Simulation summary

Co6IrNi (P-6m2) by r2SCAN meta-GGA => formation energy from the elements 0.0 eV atom⁻¹
PtSe2, sheet by DFT (PBE) => calculated band gap E_g 1.4 eV
Cs2Pb2Cl3Br3 (P4mm), at 1 GPa by DFT (PBEsol) => (V − V_0)/V_0 -4.337 %
AgCu2Sn (P-6m2) by DFT (PBEsol) => cell volume per atom 16 A^3/atom
europium zinc phosphide Eu₂ZnP₂ (Cmc2₁, orthorhombic) by PBE+U => formation energy from the elements -1.0 eV atom⁻¹
Ga3PAsSb (Imm2) by revPBE (remark: doubtful: it includes the strain energy of another functional's geometry) => formation energy from the elements -0.3 eV atom⁻¹
Mg3Sb2 (P-3m1) by SevenNet-0+D3(BJ) (machine-learned potential) (remark: without LO-TO splitting) => maximum zone-center phonon frequency (no LO-TO splitting) 222 1/cm
calcite-type iron borate by DFT (PBE) => lattice constant a 4.660 Å, lattice constant c 14.62 Å, volumetric mass density 4.153 g/cm3, mean NN distance 1.519 Å [lab value: a = 4.626, c = 14.493 Å (rhombohedral calcite structure, single crystal), density = 4.28 g/cm³ (trigonal, 298 K, X-ray density)]